Computed values

compound	symmetry	system	method	remark	computed bandgap energy [eV]	experiment
TiCoCuAl	P4mm	(110) surface, 4.0 Å film	GGA-PBE	-	0.00	-
trigonal Hf2ZrSe6	P-31m	ultrathin sheet, layer count 3	PBE0@PBE	-	1.76	-
hexagonal ordered InSe0.5S0.5	P63mc	-	HSE06@PBE	-	1.25	-
orthorhombic ordered Si0.5Ge0.5	Pmma	-	HSE06@PBE	-	0.84	Si0.5Ge0.5 (alloy, amorphous): optical gap 1.45 eV (film, hydrogenated a-Si,Ge:H, about 50 at.% Ge, glow discharge, Tauc plot)
rhombohedral RbLaS2(11-20)	R-3m	t_film = 8.5 Å	HSE	-	3.48	RbLaS2 (R-3m): band gap 3.84 eV (doped, band edge in photoluminescence excitation)
trigonal ordered GaTe0.5Se0.5	P3m1	ultrathin sheet, layer count 2	r2SCAN+D3(BJ)	-	1.42	GaTe0.5Se0.5 (alloy, monoclinic, C2/m): band gap 1.8 eV (nanostructure, photoluminescence)
monoclinic Hf2SnS3Se3	Cm	-	PBE0@PBE	-	1.71	-
2H-PbI2	-	ultrathin sheet, 1-layer	PBE+D3(BJ)	-	2.57	bulk PbI2 (hexagonal, P-3m1): band gap 2.3 eV (300 K, direct)
rhombohedral FePt2Ni	R3m	-	GGA-PBE	-	0.00	-
orthorhombic ordered Mg0.5Zn0.5O(010)	Pmc21	t_film = 16.8 Å	HSE06@PBE	-	3.45	Mg0.5Zn0.5O (alloy, P63mc): band gap 4.5 eV (film)
NbCl4	C2/m	-	HSE06+D3(BJ)-ATM	-	2.04	-
Rb4MoSe2S2	Cmm2	-	HSE06@PBE	doubtful: the k-points may have missed a band edge, or a crossing of bands	1.39	-
hexagonal NaSrAs(10-10)	P-62m	t_film = 20.2 Å	PW91	-	0.53	-
rhombohedral Li2BiNbO6(11-20)	R-3	t_film = 5.1 Å	LDA	-	1.25	-
orthorhombic CsPbBr3(010)	-	t_film = 9.1 Å	PBE+D3	-	3.20	-
tetragonal ordered Sc0.5In0.5N	P-4m2	-	PBE0	-	2.93	-
SiO2	-	(110) film, about 12 Å thick, with S for the outermost O	GGA-PBEsol	-	3.12	-
tetragonal La3Te2S	I4/mmm	-	r²SCAN	-	0.00	-
orthorhombic HfPdSi(010)	Pnma	t_film = 9.7 Å	GGA-PBE	-	0.00	-
cubic ZrN(001)	-	t_film = 11.4 Å	r²SCAN	-	0.00	bulk ZrN (Fm-3m): band gap 0 eV (a metal, no gap)
tetragonal PdIn2(010)	I4/mmm	t_film = 3.7 Å	GGA-PBEsol	-	0.00	-
tetragonal BaFe2As2	I4/mmm	(100) surface, 7.8 Å film	r2SCAN+rVV10	doubtful	0.00	bulk BaFe2As2 (phase not stated): band gap 0 eV (a metal, no gap)
hexagonal-diamond Ge(11-20)	P63/mmc	H-terminated 8.0 Å slab	HSE	-	2.09	-
orthorhombic perovskite SrHfO3(001)	Pnma	t_film = 8.6 Å	GGA-PBE	-	3.62	SrHfO3 (Pnma): band gap 6.1 eV (film, spectroscopic ellipsometry)